DFT results

ZrSn2S2Se4 [P3m1], +2.4% uniaxial strain along [0001]
functional: rVV10
remark: without LO-TO splitting
top zone-centre optical mode: 297 1/cm

InS [R3m]
functional: r²SCAN+D4
V/N: 26.6 Å³/atom
experimental value: InS (Pnnm): volume = 23.29 Å³/atom (diffraction)

Mo3Co [Pm-3n]
functional: r2SCAN
DOS within ~0.4 eV of EF: 0.826 states/eV per atom
spin polarization near EF: -19.64 %
largest on-site spin moment: 1.690 μ_B

LuZrSbO6 [P312]
functional: vdW-DF2
V/N: 13.9 Å³/atom

γ-GaSe [R3m], -1% uniaxial strain along [1-100]
functional: SevenNet-l3i5+D3(BJ) (machine-learned potential)
strain-induced change in total energy: 0.523 meV/atom
axial stress under uniaxial loading (tensile positive): -0.684 GPa

KAuICl [R3m]
functional: evGW@r²SCAN
calculated minimum direct band gap: 6.972 eV

D03-ordered Fe3Al
functional: PET-OMat-S (machine-learned potential)
minimum optical phonon frequency ω_min at the Γ point (imaginary modes negative): 200.3 1/cm

BC8 Si
functional: SG4
V/N: 17.6 Å³/atom
experimental value: volume = 18.26 Å³/atom (diffraction)

TaRu3Al2 [P4/mmm], on the lattice of TaRu3In2
functional: HISS
DOS within ~0.2 eV of EF: 0.240 states/eV per atom

CaMgRh2N2 [Fmmm]
functional: MS-PBEl
formation energy per atom: -0.27 eV per atom

Ni8Sn [I4/mmm]
functional: HSE03
remark: doubtful: it relaxed to a cell whose proportions differ from the given one's by over 8%
magnetic moment: 0.60 μB/atom

delafossite CuGaO2 [R-3m], at 10 GPa
functional: r2SCAN
calculated minimum direct band gap: 2.480 eV
experimental value: CuGaO2 (Pna21) at ambient pressure: band gap = 1.47 eV (powder, diffuse reflectance absorption edge)

ordered In0.6Al0.4Sb0.4As0.6 [R3m]
functional: SevenNet-l3i5 (machine-learned potential)
formation energy per atom: -0.22 eV per atom

Cr2FeCo3Ga2C2 [Fmmm]
functional: PBEsol
formation energy per atom: -0.12 eV per atom

InGaAl2Sb3As [Cm]
functional: BEEF-vdW
remark: doubtful: the gap is so narrow that the bands may be inverted
orientationally averaged effective hole mass (harmonic average): 0.062 mₑ

ordered Hf0.25Zr0.5Ti0.25O2 [Pm], +2% biaxial strain in the (001) plane
functional: GW (G0W0@PBE)
calculated minimum direct band gap: 5.758 eV